Simulation summary

RbKNaP in P63mc was studied in PET-OMat-S (machine-learned potential), where its volume equals 33.6 Å³/atom.
HfNb2MoS8 in Imm2 was studied in r²SCAN+D3(BJ), where its volume equals 19.6 Å³/atom.
In the lab, Ca2SiO4 (P21/c) shows a volume of 12.37 Å³/atom (diffraction). K2NiF4-type dicalcium silicate was studied in HSE06, where its volume equals 10.6 Å³/atom.
MgSc3N in Cmmm was studied in r²SCAN, where its volume equals 18.7 Å³/atom.
Mn4Ni5 in I4/mmm was studied in MACE-MPA-0 (machine-learned potential) (remark: not the ground state), where its volume equals 11.8 Å³/atom.
Within GGA-PBEsol, AuZnAs in F-43m is found to have a volume of 18.9 Å³/atom.
Within CHGNet 0.3.0 (machine-learned potential), SbFeO3 in R3c (remark: not the ground state) is found to have a volume of 12.9 Å³/atom.
When unstrained Cu2ZnSnS4 (I-4) is measured, the volume is 20.02 Å³/atom (293 K, diffraction). Cu2ZnSnS4 in I-4 (+0.8% biaxial strain in the (110) plane) was studied in HSE06, where its volume equals 20.4 Å³/atom.
As measured, unstrained TaB (Cmcm) has a volume of 11.21 Å³/atom (diffraction). TaB (tantalum monoboride) in Cmcm ((001)-plane biaxial strain: +0.5%) was studied in GGA-PBEsol, where its volume equals 11.2 Å³/atom.
Sr2MnReO6 in Fm-3m was studied in r²SCAN (remark: doubtful), where its volume equals 12.4 Å³/atom.
Within LDA, BiSbTe3 in C2/m is found to have a volume of 32.1 Å³/atom.
Within GGA-PBEsol, YSc2Pd3 in P4/mmm (at p = 5 GPa) is found to have a volume of 17.7 Å³/atom.